Calculated properties

## MgSc2Au (P4/mmm)
HSE06 results
remark: without LO-TO splitting
top optical phonon: 253 cm⁻¹

## Ti3S2Se4 (P3m1), +0.5% biaxial strain in the (0001) plane
r2SCAN results
density of states within about 0.2 eV of the Fermi level: 0.192 states/eV per atom

## wurtzite ZnTe (P63mc), -1.2% biaxial strain in the (0001) plane
LDA results
energy relative to the unstrained cell: 2.971 meV/atom
mean in-plane stress, positive in tension: -1.485 GPa

## WB (P21/m)
HISS results
density of states within about 0.4 eV of the Fermi level: 0.297 states/eV per atom

## ordered Na2Se0.75S0.25 (Pm-3m)
optB88-vdW results
remark: doubtful: it includes the strain energy of another functional's geometry
energy of mixing from Na2S and Na2Se in the Fm-3m structure: -0.125 meV/atom

## La4Ga2Si5Ge (C2)
vdW-DF2 results
density of states within about 0.4 eV of the Fermi level: 0.430 states/eV per atom

## C54 TiSi2, -1% biaxial strain in the (010) plane
PBEsol results
volume: 13.5 Å³ per atom
experimental value: unstrained TiSi2 (Fddd): volume 14.14 Å³/atom (diffraction)

## WMoGe2Si2 (Amm2)
PET-OMat-S (machine-learned potential) results
shear modulus (Hill average): 137.3 GPa
Young's modulus (Hill average): 328.6 GPa
Poisson's ratio (Hill average): 0.197
longitudinal speed of sound in a polycrystal: 6.289 km/s
transverse speed of sound in a polycrystal: 3.864 km/s
elastic Debye temperature: 520.8 K

## SrHfO3 (R-3)
HSE06 results
lattice constant a: 5.647 Å
lattice constant c: 16.10 Å
density: 7.039 g/cm³
mean distance to the nearest neighbour: 2.134 Å
mean distance from Sr to its 6 nearest neighbours: 2.534 Å
experimental value: SrHfO3 (perovskite): density 7.74 g/cm³ (from unit-cell volume)

## In2Al2SbAs3 (P-4m2)
r2SCAN+SOC results
volume: 27.0 Å³ per atom

## SrO2 (Immm)
optB88-vdW results
volume: 15.6 Å³ per atom
experimental value: SrO2 (I4/mmm): volume 13.76 Å³/atom (diffraction)

## ordered W0.5Mo0.5Al5 (P312)
EAM (force field) results
elastic constant C44: 14.43 GPa
Poisson's ratio (Hill average): 0.364
longitudinal speed of sound in a polycrystal: 4.642 km/s
transverse speed of sound in a polycrystal: 2.144 km/s
elastic Debye temperature: 279.8 K

## Sc2O2IBr (C2/m)
r2SCAN+D3(BJ)-ATM results
remark: doubtful
hole mass (harmonic mean over directions): 0.788 m_e

## Cd2Mg2S3Se (R3m)
HSE06 results
calculated smallest direct gap: 2.750 eV

## MgTe (P42/mnm)
r2SCAN results
volume: 35.2 Å³ per atom
experimental value: MgTe (P63mc): volume 32.42 Å³/atom (diffraction)

## Ca2Bi3 (Immm)
PBEsol results
energy of formation: -0.66 eV per atom